Relaxed structures from a DFT study of Sn on La's site in La2O3 (Ia-3)

They can include metastable forms and reference structures, such as a clean host or a free molecule. Learned potentials proposed many of the starting structures, and made any amorphous part.

A periodic cell (La63O96Sn, charge -3), relaxed in r2SCAN:
160
Lattice="-11.3787 -11.3787 0 -11.3787 0 -11.3787 0 -11.3787 -11.3787" pbc="T T T"
Sn -22.276 -22.274 -22.277
O -15.942 -15.523 -21.293
O -13.391 -13.132 -21.18
O -18.519 -18.229 -21.141
La -14.55 -17.068 -19.913
La -13.933 -11.356 -19.906
La -17.022 -14.208 -19.58
La -11.311 -8.587 -19.64
O -18.494 -15.89 -18.641
O -15.612 -12.51 -18.59
O -18.227 -21.14 -18.519
O -15.891 -18.64 -18.495
O -9.878 -10.224 -18.538
O -12.484 -12.956 -18.434
O -21.14 -18.519 -18.229
O -15.458 -15.588 -18.215
O -12.918 -9.905 -18.169
La -11.381 -17.046 -17.074
La -19.912 -14.549 -17.07
La -14.201 -13.869 -17.051
La -11.363 -11.364 -17.052
La -5.713 -11.382 -17.083
La -8.534 -8.847 -17.051
La -14.209 -19.579 -17.023
La -17.049 -17.048 -17.049
La -17.073 -11.38 -17.047
O -15.523 -21.293 -15.943
O -18.64 -18.494 -15.891
O -12.953 -15.58 -15.896
O -9.765 -12.844 -15.875
O -15.484 -9.911 -15.909
O -12.511 -18.59 -15.613
O -18.214 -15.457 -15.589
O -15.895 -12.954 -15.581
O -10.198 -9.776 -15.559
O -12.539 -7.287 -15.61
O -15.587 -18.213 -15.459
O -21.293 -15.943 -15.525
O -9.911 -15.908 -15.486
O -7.156 -10.209 -15.476
O -12.832 -12.528 -15.435
La -17.067 -19.911 -14.55
La -11.362 -14.212 -14.545
La -13.869 -17.05 -14.202
La -19.579 -17.022 -14.21
La -14.543 -11.363 -14.214
La -8.852 -11.372 -14.214
La -3.171 -11.368 -14.237
La -13.905 -5.694 -14.232
La -11.356 -19.905 -13.933
La -17.05 -14.202 -13.87
La -5.693 -14.231 -13.906
La -11.37 -8.524 -13.893
O -13.131 -21.18 -13.39
O -21.179 -13.391 -13.133
O -15.58 -15.895 -12.955
O -7.162 -12.555 -12.968
O -18.432 -12.484 -12.957
O -12.825 -10.213 -12.955
O -9.898 -6.853 -12.983
O -9.905 -18.168 -12.919
O -12.548 -4.128 -12.865
O -12.529 -15.434 -12.833
O -10.212 -12.954 -12.826
O -15.873 -9.765 -12.845
O -4.646 -9.828 -12.841
O -6.846 -7.259 -12.847
O -12.968 -7.162 -12.557
O -12.956 -18.432 -12.485
O -18.59 -15.613 -12.511
O -7.286 -15.609 -12.54
O -4.127 -12.864 -12.549
O -15.435 -12.832 -12.53
O -9.786 -9.912 -12.523
La -2.834 -8.865 -11.452
La -17.046 -17.073 -11.382
La -11.364 -17.051 -11.365
La -14.213 -14.543 -11.363
La -19.905 -13.934 -11.357
La -8.524 -13.893 -11.371
La -17.052 -11.364 -11.364
La -11.368 -11.369 -11.37
La -5.681 -11.394 -11.378
La -14.212 -8.852 -11.373
La -8.526 -8.196 -11.384
La -17.084 -5.712 -11.381
La -11.378 -5.683 -11.396
La -14.235 -3.173 -11.369
La -8.587 -19.639 -11.313
O -9.776 -15.558 -10.198
O -12.954 -12.825 -10.213
O -18.538 -9.878 -10.225
O -7.298 -9.918 -10.218
O -15.476 -7.157 -10.211
O -4.117 -7.161 -10.239
O -9.8 -4.287 -10.237
O -10.224 -18.538 -9.88
O -15.908 -15.485 -9.912
O -6.852 -12.982 -9.9
O -18.167 -12.919 -9.906
O -12.522 -9.788 -9.913
O -10.217 -7.3 -9.919
O -12.844 -15.873 -9.766
O -9.911 -12.522 -9.789
O -15.558 -10.198 -9.777
O -4.285 -10.235 -9.8
O -1.355 -9.629 -9.835
O -7.154 -6.846 -9.799
O -12.84 -4.648 -9.83
O -9.83 -1.36 -9.628
La -11.371 -14.211 -8.853
La -5.688 -8.541 -8.881
La -11.451 -2.834 -8.868
La -17.051 -8.535 -8.847
La -19.639 -11.312 -8.588
La -8.846 -17.051 -8.535
La -13.893 -11.369 -8.525
La -8.196 -11.383 -8.527
La -8.88 -5.689 -8.543
La -3.164 -5.714 -8.544
La -11.383 -8.528 -8.197
La -5.708 -2.829 -8.213
O -15.609 -12.538 -7.287
O -9.918 -10.218 -7.299
O -12.845 -6.847 -7.261
O -1.465 -6.839 -7.28
O -7.165 -4.533 -7.285
O -10.21 -15.476 -7.159
O -12.556 -12.968 -7.163
O -6.846 -9.798 -7.156
O -4.533 -7.285 -7.166
O -10.24 -4.118 -7.163
O -12.982 -9.899 -6.853
O -4.116 -4.242 -6.859
O -7.259 -12.846 -6.848
O -9.798 -7.155 -6.847
O -7.277 -1.466 -6.84
La -11.382 -17.083 -5.715
La -14.232 -13.905 -5.695
La -11.395 -11.377 -5.682
La -8.541 -8.88 -5.689
La -2.829 -8.211 -5.709
La -5.699 -5.699 -5.7
La -8.545 -3.164 -5.716
O -9.829 -12.841 -4.648
O -1.613 -4.262 -4.564
O -7.284 -7.165 -4.533
O -10.235 -9.8 -4.286
O -4.562 -1.613 -4.261
O -6.858 -4.115 -4.244
O -12.863 -12.549 -4.129
O -7.161 -10.239 -4.118
O -4.243 -6.858 -4.117
La -11.368 -14.236 -3.173
La -5.713 -8.545 -3.165
La -8.863 -11.453 -2.836
La -8.212 -5.708 -2.83
O -4.261 -4.562 -1.614
O -6.838 -7.278 -1.466
O -9.63 -9.835 -1.358

A periodic cell (La63O96Sn, charge -2, atomic moments summing to 0.5 μB), relaxed in r2SCAN:
160
Lattice="-11.3787 -11.3787 0 -11.3787 0 -11.3787 0 -11.3787 -11.3787" pbc="T T T"
Sn -22.406 -22.404 -22.406
O -15.931 -15.508 -21.293
O -13.222 -13.022 -21.317
O -18.529 -18.23 -21.158
La -14.558 -17.075 -19.915
La -13.927 -11.374 -19.908
La -17.049 -14.223 -19.582
La -11.351 -8.566 -19.613
O -18.515 -15.906 -18.653
O -15.619 -12.535 -18.614
O -9.901 -10.229 -18.59
O -18.23 -21.159 -18.529
O -15.906 -18.652 -18.514
O -12.51 -12.962 -18.458
O -21.16 -18.53 -18.23
O -15.472 -15.601 -18.219
O -12.936 -9.906 -18.187
La -17.064 -17.064 -17.064
La -11.383 -17.057 -17.075
La -19.917 -14.559 -17.077
La -14.213 -13.883 -17.057
La -17.078 -11.383 -17.056
La -11.379 -11.372 -17.056
La -8.536 -8.859 -17.064
La -14.223 -19.582 -17.049
O -15.51 -21.294 -15.931
O -18.653 -18.514 -15.906
O -12.958 -15.592 -15.902
O -9.779 -12.847 -15.891
O -15.488 -9.915 -15.912
O -12.536 -18.615 -15.618
O -18.22 -15.471 -15.602
O -15.902 -12.957 -15.592
O -10.207 -9.784 -15.579
O -12.539 -7.282 -15.608
O -15.602 -18.219 -15.472
O -21.294 -15.933 -15.51
O -9.914 -15.912 -15.486
O -7.16 -10.22 -15.485
O -12.839 -12.535 -15.449
La -17.077 -19.916 -14.558
La -11.37 -14.219 -14.549
La -13.883 -17.057 -14.212
La -19.583 -17.049 -14.223
La -14.549 -11.37 -14.22
La -8.86 -11.379 -14.219
La -3.163 -11.364 -14.225
La -13.903 -5.691 -14.228
La -11.373 -19.907 -13.927
La -17.057 -14.212 -13.883
La -5.69 -14.228 -13.903
La -11.378 -8.532 -13.895
O -13.021 -21.317 -13.222
O -15.592 -15.901 -12.958
O -21.316 -13.223 -13.022
O -7.162 -12.551 -12.97
O -18.459 -12.509 -12.962
O -12.835 -10.22 -12.958
O -9.908 -6.857 -12.978
O -9.905 -18.186 -12.935
O -12.547 -4.12 -12.854
O -12.536 -15.449 -12.839
O -10.22 -12.958 -12.834
O -15.89 -9.778 -12.847
O -4.615 -9.817 -12.849
O -6.852 -7.27 -12.848
O -12.97 -7.163 -12.552
O -12.962 -18.459 -12.51
O -18.614 -15.619 -12.535
O -7.282 -15.607 -12.538
O -4.12 -12.854 -12.548
O -15.449 -12.838 -12.536
O -9.792 -9.916 -12.532
La -8.565 -19.613 -11.351
La -17.056 -17.076 -11.383
La -11.373 -17.056 -11.379
La -14.219 -14.548 -11.371
La -19.907 -13.927 -11.373
La -8.532 -13.894 -11.378
La -17.056 -11.378 -11.373
La -11.374 -11.373 -11.373
La -5.688 -11.389 -11.383
La -14.22 -8.86 -11.378
La -2.844 -8.867 -11.436
La -8.533 -8.203 -11.382
La -11.383 -5.689 -11.389
La -14.224 -3.163 -11.365
O -9.784 -15.58 -10.207
O -12.958 -12.834 -10.22
O -18.59 -9.901 -10.229
O -7.294 -9.921 -10.222
O -15.485 -7.16 -10.22
O -4.117 -7.154 -10.226
O -9.803 -4.275 -10.233
O -10.229 -18.59 -9.901
O -15.911 -15.487 -9.915
O -6.856 -12.978 -9.908
O -18.185 -12.935 -9.906
O -12.532 -9.793 -9.916
O -1.301 -9.692 -9.867
O -10.222 -7.295 -9.921
O -12.847 -15.891 -9.78
O -9.916 -12.532 -9.793
O -15.58 -10.207 -9.784
O -4.274 -10.232 -9.803
O -7.156 -6.85 -9.801
O -12.849 -4.616 -9.819
O -9.863 -1.306 -9.688
La -11.379 -14.22 -8.861
La -17.064 -8.536 -8.858
La -5.691 -8.543 -8.878
La -11.436 -2.844 -8.867
La -19.614 -11.351 -8.565
La -8.859 -17.065 -8.536
La -13.895 -11.377 -8.532
La -8.204 -11.382 -8.533
La -8.877 -5.692 -8.544
La -3.173 -5.703 -8.539
La -11.382 -8.533 -8.203
La -5.697 -2.838 -8.208
O -15.607 -12.538 -7.281
O -9.921 -10.222 -7.295
O -12.847 -6.851 -7.27
O -1.464 -6.852 -7.283
O -7.16 -4.535 -7.282
O -10.221 -15.486 -7.161
O -12.552 -12.97 -7.163
O -6.85 -9.801 -7.157
O -4.535 -7.282 -7.16
O -10.227 -4.118 -7.154
O -7.271 -12.848 -6.852
O -12.978 -9.908 -6.856
O -4.11 -4.239 -6.853
O -7.282 -1.463 -6.852
O -9.801 -7.156 -6.85
La -14.228 -13.903 -5.69
La -11.388 -11.383 -5.689
La -8.544 -8.877 -5.691
La -2.839 -8.208 -5.697
La -5.694 -5.694 -5.694
La -0.007 -5.699 -5.704
La -8.54 -3.173 -5.704
La -5.704 -0.007 -5.698
O -9.817 -12.849 -4.616
O -1.605 -4.25 -4.551
O -7.283 -7.16 -4.535
O -10.233 -9.803 -4.274
O -6.854 -4.11 -4.239
O -4.55 -1.605 -4.25
O -12.854 -12.547 -4.12
O -7.155 -10.226 -4.117
O -4.239 -6.854 -4.111
La -11.364 -14.225 -3.164
La -5.704 -8.539 -3.173
La -8.868 -11.436 -2.844
La -8.207 -5.697 -2.838
O -4.25 -4.551 -1.605
O -6.851 -7.281 -1.462
O -9.69 -9.864 -1.303
La -5.698 -5.702 -0.004

A periodic cell (La63O96Sn, atomic moments summing to 0.8 μB), relaxed in r2SCAN:
160
Lattice="-11.3787 -11.3787 0 -11.3787 0 -11.3787 0 -11.3787 -11.3787" pbc="T T T"
Sn -22.74 -22.738 -22.739
O -12.998 -12.876 -21.569
O -15.908 -15.487 -21.297
O -18.542 -18.24 -21.174
La -14.548 -17.062 -19.913
La -13.868 -11.412 -19.931
La -17.059 -14.222 -19.582
La -11.351 -8.556 -19.603
O -18.525 -15.907 -18.648
O -15.592 -12.537 -18.65
O -9.909 -10.217 -18.635
O -18.241 -21.174 -18.542
O -15.907 -18.649 -18.525
O -12.519 -12.964 -18.53
O -12.949 -9.913 -18.271
O -21.175 -18.542 -18.241
O -15.476 -15.602 -18.226
La -14.221 -19.581 -17.057
La -17.062 -17.063 -17.062
La -11.38 -17.057 -17.069
La -19.913 -14.548 -17.063
La -14.216 -13.891 -17.067
La -17.069 -11.381 -17.058
La -11.377 -11.373 -17.062
La -8.534 -8.86 -17.06
O -15.487 -21.297 -15.907
O -18.649 -18.525 -15.907
O -12.964 -15.6 -15.901
O -9.795 -12.838 -15.903
O -15.476 -9.92 -15.908
O -12.536 -18.649 -15.591
O -18.226 -15.476 -15.603
O -15.901 -12.964 -15.601
O -10.221 -9.791 -15.598
O -12.538 -7.282 -15.611
O -15.602 -18.226 -15.476
O -21.297 -15.908 -15.487
O -9.92 -15.909 -15.476
O -12.839 -12.53 -15.482
O -7.152 -10.216 -15.484
La -17.062 -19.913 -14.547
La -11.377 -14.216 -14.548
La -19.582 -17.058 -14.222
La -13.891 -17.067 -14.216
La -14.548 -11.378 -14.216
La -8.862 -11.372 -14.218
La -3.164 -11.389 -14.215
La -13.895 -5.694 -14.226
La -11.411 -19.93 -13.867
La -17.068 -14.215 -13.89
La -5.693 -14.226 -13.894
La -11.373 -8.526 -13.886
O -12.875 -21.569 -12.996
O -15.601 -15.902 -12.964
O -18.53 -12.517 -12.964
O -7.152 -12.532 -12.957
O -12.836 -10.215 -12.958
O -9.909 -6.84 -12.954
O -9.912 -18.271 -12.948
O -21.568 -12.998 -12.875
O -12.53 -15.483 -12.839
O -10.216 -12.959 -12.836
O -15.902 -9.795 -12.838
O -4.519 -9.788 -12.829
O -6.847 -7.268 -12.84
O -12.54 -4.119 -12.847
O -12.964 -18.53 -12.519
O -18.649 -15.591 -12.536
O -7.282 -15.611 -12.538
O -15.483 -12.84 -12.53
O -4.119 -12.847 -12.54
O -9.787 -9.908 -12.53
O -12.957 -7.152 -12.532
La -8.555 -19.603 -11.351
La -17.058 -17.07 -11.38
La -11.374 -17.061 -11.376
La -14.216 -14.549 -11.378
La -19.93 -13.867 -11.411
La -8.526 -13.887 -11.372
La -17.061 -11.376 -11.373
La -11.371 -11.371 -11.371
La -5.682 -11.38 -11.378
La -14.218 -8.862 -11.372
La -2.809 -8.905 -11.386
La -8.527 -8.197 -11.373
La -11.379 -5.682 -11.379
La -14.216 -3.165 -11.39
O -9.791 -15.598 -10.22
O -12.959 -12.837 -10.215
O -18.635 -9.909 -10.217
O -7.259 -9.912 -10.215
O -15.483 -7.152 -10.216
O -4.088 -7.163 -10.224
O -9.797 -4.182 -10.216
O -0.968 -9.934 -10.024
O -10.217 -18.635 -9.909
O -15.908 -15.477 -9.92
O -6.84 -12.954 -9.909
O -18.27 -12.949 -9.912
O -12.53 -9.787 -9.908
O -10.215 -7.26 -9.912
O -10.025 -0.968 -9.934
O -12.838 -15.903 -9.795
O -9.908 -12.531 -9.787
O -15.597 -10.22 -9.79
O -4.182 -10.216 -9.797
O -7.144 -6.842 -9.789
O -12.83 -4.52 -9.788
La -11.372 -14.219 -8.862
La -17.06 -8.533 -8.861
La -5.674 -8.535 -8.868
La -11.387 -2.81 -8.905
La -19.603 -11.351 -8.556
La -8.86 -17.06 -8.533
La -13.886 -11.373 -8.526
La -8.197 -11.373 -8.526
La -8.868 -5.674 -8.534
La -3.173 -5.69 -8.538
La -11.373 -8.525 -8.195
La -5.704 -2.841 -8.212
O -15.61 -12.539 -7.282
O -9.913 -10.214 -7.259
O -1.455 -6.865 -7.296
O -12.841 -6.846 -7.268
O -7.157 -4.524 -7.273
O -10.216 -15.483 -7.151
O -12.531 -12.957 -7.151
O -4.524 -7.274 -7.157
O -10.225 -4.089 -7.162
O -6.842 -9.789 -7.144
O -4.113 -4.225 -6.856
O -7.295 -1.456 -6.865
O -7.268 -12.841 -6.848
O -12.954 -9.908 -6.84
O -9.789 -7.144 -6.841
La -14.226 -13.895 -5.693
La -11.38 -11.378 -5.681
La -8.534 -8.869 -5.673
La -2.84 -8.213 -5.705
La -5.691 -5.691 -5.691
La -0.003 -5.693 -5.696
La -8.538 -3.173 -5.69
La -5.695 -0.003 -5.693
O -9.787 -12.829 -4.52
O -7.274 -7.157 -4.524
O -1.593 -4.235 -4.54
O -10.216 -9.796 -4.181
O -6.856 -4.114 -4.225
O -4.54 -1.594 -4.235
O -12.847 -12.54 -4.118
O -7.162 -10.225 -4.088
O -4.224 -6.857 -4.114
La -11.389 -14.215 -3.164
La -5.69 -8.538 -3.173
La -8.906 -11.386 -2.808
La -8.212 -5.704 -2.841
O -4.235 -4.541 -1.594
O -6.865 -7.295 -1.455
O -9.934 -10.024 -0.967
La -5.693 -5.696 -0.003

A periodic cell (La31O48Sn, charge -1), relaxed in r2SCAN with forces of up to 0.18 eV/Å left:
80
Lattice="0 0 -11.3787 0 11.3787 0 11.3787 0 0" pbc="T T T"
La 5.712 0.007 -11.36
La 2.836 3.166 -11.364
La 0.019 5.712 -11.373
La 5.695 5.684 -11.375
La 8.551 8.218 -11.365
La 2.848 8.88 -11.373
O 4.118 1.476 -10.205
O 7.287 4.226 -10.22
O 1.596 7.172 -10.203
O 9.64 9.809 -10.036
O 10.268 1.569 -9.941
O 1.175 4.119 -9.903
O 6.848 7.267 -9.914
O 4.547 9.817 -9.892
O 7.172 1.18 -9.784
O 4.231 4.531 -9.783
O 9.93 6.819 -9.786
O 1.444 10.259 -9.803
La 5.704 2.85 -8.862
La 11.362 8.575 -8.874
La 3.165 0.014 -8.543
La 8.875 0.008 -8.529
La 2.518 5.708 -8.529
La 8.211 5.687 -8.537
La 0.016 2.836 -8.212
La 5.706 8.548 -8.201
O 1.475 1.174 -7.257
O 9.923 4.523 -7.277
O 4.24 6.857 -7.27
O 7.154 10.233 -7.257
O 1.158 7.285 -7.153
O 4.531 1.597 -7.147
O 6.857 4.108 -7.141
O 10.245 9.808 -7.107
O 4.102 9.922 -6.854
O 9.814 1.489 -6.834
O 1.597 4.232 -6.848
O 7.286 7.156 -6.849
La 0.005 0.018 -5.668
La 5.683 0.004 -5.681
La 2.85 2.518 -5.672
La 8.546 3.18 -5.673
La 0.002 5.696 -5.696
La 5.702 5.701 -5.677
La 2.841 8.211 -5.693
La 8.54 8.873 -5.68
O 1.594 9.93 -4.559
O 7.269 1.465 -4.53
O 4.106 4.239 -4.52
O 9.79 7.151 -4.537
O 1.178 1.593 -4.206
O 10.229 4.121 -4.224
O 4.53 7.287 -4.224
O 6.845 9.793 -4.227
O 4.227 1.16 -4.092
O 7.154 4.53 -4.092
O 1.464 6.846 -4.113
O 9.917 10.228 -4.098
La 5.686 2.843 -3.164
La 0.013 8.547 -3.16
La 8.219 0.012 -2.828
La 3.177 5.709 -2.831
La 8.871 5.701 -2.839
La 2.506 11.361 -2.804
La 0.009 2.851 -2.503
La 5.699 8.541 -2.506
O 9.816 1.335 -1.729
O 1.487 4.545 -1.564
O 7.15 6.844 -1.586
O 1.344 9.64 -1.576
O 4.274 10.248 -1.572
O 6.823 1.594 -1.45
O 4.521 4.104 -1.457
O 10.227 7.278 -1.463
O 7.28 9.916 -1.151
O 1.566 1.442 -1.114
O 9.805 4.272 -1.135
O 4.121 7.156 -1.147
Sn 11.359 -0.001 -0.013
La 8.573 2.506 -0.02

A periodic cell (La31O48Sn, charge -3), relaxed in r2SCAN with forces of up to 0.11 eV/Å left:
80
Lattice="0 0 -11.3787 0 11.3787 0 11.3787 0 0" pbc="T T T"
La 5.672 0.009 -11.363
La 5.699 5.7 -11.367
La 11.367 5.708 -11.36
La 8.556 8.276 -11.36
La 2.838 8.843 -11.272
Sn 11.134 0.164 -11.107
O 4.114 1.498 -10.21
O 7.265 4.21 -10.24
O 1.589 7.04 -10.245
O 9.778 9.942 -10.065
O 9.994 1.751 -9.929
O 1.143 4.081 -9.902
O 6.864 7.277 -9.9
O 4.661 9.824 -9.9
O 7.117 1.164 -9.779
O 4.252 4.551 -9.762
O 9.879 6.848 -9.773
O 1.914 9.585 -9.144
La 5.687 2.828 -8.856
La 11.373 8.53 -8.788
La 3.111 0.009 -8.544
La 8.8 0.033 -8.502
La 2.502 5.666 -8.541
La 8.206 5.656 -8.535
La 11.373 2.795 -8.25
La 5.678 8.545 -8.197
O 9.904 4.505 -7.271
O 4.222 6.834 -7.266
O 7.14 10.217 -7.265
O 1.452 1.163 -7.225
O 4.512 1.616 -7.128
O 6.865 4.081 -7.111
O 1.135 7.209 -7.135
O 10.177 9.786 -7.096
O 1.571 4.201 -6.865
O 9.768 1.468 -6.835
O 7.278 7.132 -6.839
O 4.136 9.912 -6.81
La 2.805 2.5 -5.673
La 5.679 5.686 -5.678
La 11.363 5.697 -5.7
La 2.814 8.226 -5.732
La 8.518 8.864 -5.659
La 5.644 11.376 -5.676
La 11.355 11.376 -5.67
La 8.56 3.155 -5.582
O 7.158 1.475 -4.606
O 1.547 9.911 -4.58
O 4.065 4.249 -4.521
O 9.757 7.16 -4.515
O 1.099 1.584 -4.278
O 10.267 4.224 -4.235
O 4.522 7.306 -4.23
O 6.826 9.786 -4.221
O 4.175 1.14 -4.103
O 7.134 4.546 -4.075
O 1.458 6.855 -4.129
O 9.892 10.22 -4.097
La 5.634 2.829 -3.177
La 0.007 8.551 -3.128
La 8.225 0.041 -2.845
La 3.157 5.747 -2.815
La 8.866 5.706 -2.81
La 2.478 11.336 -2.777
La 0.008 2.865 -2.557
O 9.339 1.948 -2.466
La 5.679 8.572 -2.478
O 1.462 4.653 -1.565
O 7.156 6.879 -1.57
O 1.413 9.496 -1.56
O 4.254 10.24 -1.563
O 6.681 1.577 -1.458
O 4.539 4.158 -1.468
O 1.816 1.679 -1.438
O 10.182 7.311 -1.448
O 9.775 4.34 -1.071
O 4.134 7.171 -1.108
O 7.261 9.913 -1.135
La 8.49 2.543 -0.16
La 2.827 3.158 -0.014

A periodic cell (La31O48Sn, charge -2, atomic moments summing to 0.5 μB), relaxed in r2SCAN with forces of up to 0.20 eV/Å left:
80
Lattice="0 0 -11.3787 0 11.3787 0 11.3787 0 0" pbc="T T T"
La 8.593 8.264 -11.373
La 2.862 8.825 -11.358
Sn 11.36 0.061 -11.046
O 4.147 1.478 -10.223
O 7.283 4.233 -10.22
O 1.606 7.096 -10.205
O 9.829 9.96 -10.086
O 10.059 1.6 -9.916
O 1.142 4.119 -9.911
O 6.88 7.292 -9.921
O 4.578 9.815 -9.901
O 7.128 1.158 -9.783
O 4.255 4.537 -9.781
O 9.904 6.85 -9.795
O 1.532 9.99 -9.64
La 5.696 2.838 -8.866
La 11.377 8.493 -8.811
La 3.119 0.009 -8.59
La 8.816 0.009 -8.502
La 2.527 5.663 -8.546
La 8.217 5.677 -8.542
La 0.02 2.779 -8.278
La 5.682 8.531 -8.214
O 1.463 1.143 -7.254
O 9.932 4.507 -7.299
O 4.242 6.83 -7.274
O 7.135 10.195 -7.266
O 4.524 1.589 -7.163
O 6.863 4.095 -7.139
O 1.172 7.222 -7.141
O 10.185 9.763 -7.115
O 9.778 1.463 -6.853
O 1.591 4.181 -6.878
O 7.276 7.132 -6.852
O 4.1 9.909 -6.864
La 2.832 2.483 -5.688
La 8.551 3.172 -5.675
La 0.014 5.651 -5.695
La 5.697 5.677 -5.681
La 2.842 8.193 -5.706
La 8.528 8.841 -5.667
La 5.673 11.366 -5.698
La 11.37 11.363 -5.691
O 7.262 1.46 -4.556
O 9.787 7.116 -4.551
O 1.559 9.89 -4.629
O 4.09 4.225 -4.531
O 1.125 1.566 -4.294
O 10.238 4.108 -4.235
O 4.548 7.281 -4.227
O 6.84 9.783 -4.23
O 4.229 1.122 -4.14
O 7.146 4.519 -4.085
O 1.475 6.814 -4.135
O 9.902 10.209 -4.11
La 5.654 2.821 -3.18
La 0.028 8.533 -3.165
La 8.242 0.021 -2.835
La 3.187 5.711 -2.823
La 8.883 5.684 -2.836
La 2.526 11.32 -2.838
La 0.062 2.835 -2.524
La 5.719 8.543 -2.498
O 9.769 1.434 -1.811
O 1.486 9.469 -1.661
O 1.478 4.625 -1.563
O 7.197 6.867 -1.569
O 4.308 10.228 -1.589
O 6.789 1.585 -1.475
O 1.903 1.661 -1.497
O 4.565 4.129 -1.466
O 10.213 7.282 -1.469
O 9.796 4.286 -1.133
O 4.162 7.143 -1.143
O 7.308 9.921 -1.144
La 8.523 2.526 -0.068
La 5.69 -0.001 -0.002
La 2.828 3.134 -0.013
La 0.014 5.704 -0.004
La 5.712 5.691 0

A periodic cell (La31O48Sn, charge +1), relaxed in HSE06:
80
Lattice="0 0 -11.3787 0 11.3787 0 11.3787 0 0" pbc="T T T"
La 8.57 2.442 -11.354
La 2.829 3.163 -11.329
O 9.963 10.031 -10.478
O 4.156 1.474 -10.215
O 7.306 4.208 -10.226
O 1.579 7.218 -10.232
O 10.473 1.415 -10.034
O 1.346 10.474 -9.966
O 1.165 4.157 -9.906
O 6.862 7.292 -9.937
O 4.45 9.804 -9.931
O 7.216 1.149 -9.801
O 4.228 4.526 -9.789
O 9.927 6.926 -9.809
La 5.716 2.856 -8.865
La 0.025 8.571 -8.939
La 3.162 0.05 -8.551
La 8.934 11.351 -8.574
La 2.514 5.717 -8.525
La 8.209 5.707 -8.543
La 0.051 2.83 -8.219
La 5.672 8.541 -8.214
O 9.933 4.513 -7.296
O 4.22 6.867 -7.263
O 7.168 10.223 -7.31
O 1.474 1.166 -7.224
O 4.525 1.592 -7.153
O 6.866 4.118 -7.16
O 1.154 7.308 -7.173
O 10.229 9.8 -7.22
O 9.804 1.45 -6.93
O 1.591 4.228 -6.855
O 7.258 7.157 -6.869
O 4.085 9.933 -6.867
La 11.377 0.001 -5.691
La 2.856 2.517 -5.664
La 8.54 3.167 -5.708
La 5.688 5.689 -5.692
La 11.377 5.69 -5.692
La 2.837 8.211 -5.674
La 8.522 8.862 -5.721
La 5.687 11.377 -5.691
O 7.291 1.445 -4.517
O 4.117 4.222 -4.513
O 9.784 7.15 -4.527
O 1.571 9.927 -4.455
O 1.148 1.58 -4.164
O 10.223 4.071 -4.211
O 4.511 7.26 -4.223
O 6.853 9.786 -4.231
O 9.903 10.212 -4.159
O 4.208 1.155 -4.073
O 7.156 4.512 -4.121
O 1.443 6.864 -4.088
La 5.705 2.838 -3.17
La 11.327 8.547 -3.165
La 8.862 5.659 -2.858
La 2.441 0.025 -2.81
La 3.167 5.673 -2.839
La 8.215 11.329 -2.833
La 5.66 8.524 -2.518
La 11.35 2.806 -2.445
O 1.449 4.451 -1.576
O 7.149 6.853 -1.596
O 4.16 10.23 -1.582
O 6.925 1.572 -1.453
O 10.21 7.221 -1.477
O 10.03 0.903 -1.417
O 4.512 4.085 -1.447
O 0.902 9.963 -1.35
O 9.799 4.161 -1.15
O 4.071 7.171 -1.157
O 7.221 9.904 -1.169
O 1.414 1.347 -0.906
La 8.546 8.216 -0.053
Sn -0.001 0 -0.002
La 0 5.69 -0.003
La 5.689 5.688 -0.004
La 2.805 8.936 -0.031
La 5.689 11.377 -0.002

A periodic cell (La31O48Sn, net moment 1 μB), relaxed in HSE06:
80
Lattice="0 0 -11.3787 0 11.3787 0 11.3787 0 0" pbc="T T T"
La 5.707 0.004 -11.37
La 0.009 5.708 -11.373
Sn 0.077 0.079 -11.302
La 2.841 3.187 -11.335
O 4.144 1.484 -10.203
O 7.285 4.227 -10.22
O 1.58 7.217 -10.201
O 9.715 9.846 -10.111
O 10.447 1.44 -10.031
O 1.176 4.144 -9.895
O 6.847 7.276 -9.918
O 4.498 9.827 -9.896
O 1.347 10.448 -9.939
O 7.216 1.178 -9.798
O 4.223 4.528 -9.794
O 9.934 6.856 -9.787
La 5.722 2.855 -8.87
La 11.356 8.573 -8.902
La 3.187 0.044 -8.537
La 2.507 5.724 -8.524
La 8.206 5.697 -8.537
La 8.893 11.351 -8.531
La 0.043 2.842 -8.192
La 5.688 8.543 -8.197
O 9.927 4.52 -7.281
O 4.228 6.861 -7.263
O 7.162 10.222 -7.273
O 1.484 1.177 -7.235
O 4.528 1.586 -7.154
O 1.158 7.287 -7.152
O 6.861 4.117 -7.15
O 10.246 9.806 -7.132
O 9.827 1.483 -6.881
O 1.585 4.224 -6.852
O 7.271 7.159 -6.852
O 4.098 9.928 -6.86
La 0.005 0.009 -5.671
La 2.855 2.509 -5.657
La 8.543 3.181 -5.691
La 5.696 5.697 -5.682
La 11.376 5.699 -5.688
La 2.842 8.207 -5.682
La 8.537 8.873 -5.684
La 5.69 11.376 -5.68
O 7.275 1.461 -4.532
O 4.117 4.229 -4.517
O 9.787 7.148 -4.531
O 1.592 9.935 -4.524
O 1.178 1.581 -4.162
O 10.221 4.105 -4.217
O 4.527 7.271 -4.219
O 6.847 9.787 -4.231
O 4.227 1.159 -4.092
O 7.159 4.527 -4.108
O 1.462 6.847 -4.103
O 9.918 10.223 -4.114
La 5.697 2.842 -3.172
La -0.001 8.544 -3.161
La 8.218 -0.001 -2.835
La 3.181 5.687 -2.836
La 8.872 5.694 -2.841
La 2.477 11.357 -2.807
La 11.351 2.847 -2.484
La 5.694 8.538 -2.506
O 9.847 1.265 -1.66
O 1.483 4.498 -1.552
O 7.147 6.848 -1.593
O 4.247 10.247 -1.573
O 4.52 4.097 -1.45
O 10.224 7.264 -1.461
O 1.268 9.714 -1.534
O 6.855 1.593 -1.443
O 4.106 7.162 -1.158
O 7.264 9.919 -1.156
O 9.806 4.247 -1.133
O 1.44 1.348 -0.932
La 8.572 2.478 -0.022
La 5.699 5.691 -0.003
La 8.543 8.218 -0.002
La 2.848 8.895 -0.028
